DFT results

Compound; Space group; Theory; Volume per atom [Å³ per atom]; experiment
Pd14AlSn; P4/mmm; r2SCAN; 15.1; -
Ag3AuS2; R-3m; r2SCAN; 25.5; Ag3AuS2 (P4132): volume 19.13 Å³/atom (diffraction)
barium monogermanide; Cmcm; r2SCAN; 33.1; volume 32.45 Å³/atom (diffraction)
Rb2SnAs2; Ibam; r²SCAN+rVV10; 35.9; volume 36.15 Å³/atom (diffraction)
Hf5Ge3; I4/mcm; r2SCAN; 18.9; -
MgZrNi4; F-43m; r2SCAN; 13.1; -
cadmium diarsenide; Pna2_1; r2SCAN; 27.4; -
GeSbSe; C2/m; rev-vdW-DF2; 28.3; -
K2Ce2Se5; Cmce; r²SCAN+rVV10; 28.1; -
ScZr6N8; Fm-3m; r2SCAN; 12.5; -
hafnium molybdate; C2/m; r²SCAN+rVV10; 14.2; -
Pb4InTe5; I4/mmm; r²SCAN+rVV10; 33.4; -
Sr2PdO4; I4/mmm; r2SCAN; 13.9; -
BaCu2O3; Cmmm; r²SCAN+U; 14.9; -
KTaS5; P21/c; r²SCANh; 23.9; volume 23.05 Å³/atom (diffraction)
Cu6MoO8; R-3; r²SCAN+U; 10.8; -